Crystal & Symmetry & Case & lab value & Functional & Remark & Result \\
\hline
Ga$_4$TeSe$_2$S & P3m1, #156 & - & - & PET-MAD-S 1.6+D3(BJ) (machine-learned potential) & - & C$_{44}$ 8.86 GPa \\
In2Te5 & I4/m & +2.25% uniaxial strain along [001], other dimensions held & - & PBE & - & computed minimum direct band gap 0.881 eV \\
CoPdNi2 & I-4m2 & - & - & PET-OMat-S (machine-learned potential) & - & V/N 12.0 Å³/atom \\
Ga$_3$AlSb$_4$ & R3m, #160 & -2% axial strain in the [0001] direction & - & PBE & - & V/N 29.7 Å³/atom \\
Pt2Mo-type VNi2 & Immm & +1% uniaxial strain along [100] & VNi2 (Immm): a = 2.559, b = 3.549, c = 7.641 Å (diffraction, on the paper's own axes) & r2SCAN & - & a-axis lattice constant 2.528 Å; lattice constant b 3.502 Å; unit-cell parameter c 7.549 Å; mass per unit volume 8.367 g/cc; nearest-neighbor distance averaged over all atoms 2.495 Å; minimum first-shell coordination distance d$_{min}$ of Ni 2.490 Å \\
WMoN2 & P-3m1 & +2% biaxial strain in the (11-20) plane & - & PBEsol & - & out-of-plane strain normal to (11$\bar{2}$0) -1.413 % \\
TaNiSi & F$\bar{4}$3m, #216 & - & - & optB88-vdW & - & compression modulus 185 GPa \\
VGeSi & F222, #22 & (010) biaxial strain, ε = +0.8% & - & LDA & - & V/N 13.3 Å³/atom \\
ZrSi$_5$C$_5$Sn & P3m1, #156 & - & - & PET-OMat-S (machine-learned potential) & - & formation energy from the elements 0.12 eV atom⁻¹ \\
Ga$_2$TeSe & - & 2D form, +4.5% uniaxial strain along the shortest lattice vector, other dimensions fixed & - & PBE & - & elastic strain energy 11.40 meV/atom; uniaxial stress (tension positive) 2.351 N/m \\
ScGa$_3$O$_6$ & Cm, #8 & - & - & MACE-MPA-0 (machine-learned potential) & - & V/N 10.9 Å³/atom \\
Ca$_2$Cd$_3$Si & R$\bar{3}$m, #166 & - & - & PET-OMAD-S (machine-learned potential) & - & Hill-averaged shear modulus G$_H$ 27.36 GPa; Young's modulus (Voigt–Reuss–Hill average) 69.72 GPa; C$_{11}$ 92.78 GPa; C$_{12}$ 34.47 GPa; C$_{13}$ 32.50 GPa; C$_{33}$ 79.53 GPa \\
tetragonal PbTiO3 & P4mm & -1% biaxial strain in the (110) plane & - & PBE & - & elastic strain energy 1.610 meV/atom; ⟨σ$_∥$⟩ (tension positive) -1.675 GPa \\
SrTiO$_2$ & R3m, #160 & - & - & vdW-DF-C09 & doubtful & formation energy from the elements -2.53 eV atom⁻¹ \\
Y$_3$Sc$_2$AlN$_6$ & Cm, #8 & - & - & rSCAN & doubtful: it includes the strain energy of another functional's geometry & formation energy from the elements -1.85 eV atom⁻¹ \\
SiC & Cm, #8 & - & - & AM05 & - & D(E) averaged from about 0.2 eV below to about 0.2 eV above E$_F$ 0.177 states/eV per atom \\
LaLuO$_3$ & P3m1, #156 & - & - & SevenNet-0 (machine-learned potential) & without LO-TO splitting & highest phonon wavenumber at q = 0 (without LO–TO splitting) 515 cm^-1 \\
SnGe & Fmmm & +2.4% shear strain between [100] and [010] & - & CHGNet 0.3.0 (machine-learned potential) & doubtful: it relaxed to a cell whose proportions differ from the given one's by over 8% & elastic strain energy -2.106 meV/atom; tangential stress -0.100 GPa \\
FeNiSSe & Pmm2, #25 & (001) biaxial strain, ε = -2% & - & rev-vdW-DF2 & - & V/N 16.9 Å³/atom \\
SnBiSbTe$_4$ & R3m, #160 & - & - & LDA (VWN) & - & computed minimum direct band gap 0.215 eV \\
Pt2Si3 & P63/mmc & -1% uniaxial strain along [1-100] & - & PBE & - & mean transverse strain ε$_{trans}$ 0.396 % \\
Ta$_3$Nb$_4$N$_7$ & I4/mmm, #139 & (001) biaxial strain, ε = -2% & - & optB88-vdW & - & D(E) averaged from about 0.4 eV below to about 0.4 eV above E$_F$ 0.445 states/eV per atom \\
Sn$_2$GeSi$_2$ & R3m, #160 & (0001) biaxial strain, ε = +2% & - & PBEsol & - & V/N 26.9 Å³/atom \\
Co$_3$NiGe$_2$ & Pm, #6 & shear strain of +3% between the [100] and [010] directions & - & PBEsol & - & nearest-neighbor distance averaged over all atoms 2.343 Å; minimum first-shell coordination distance d$_{min}$ of Co 2.316 Å; distance from Co to its farthest first-shell neighbor 2.797 Å \\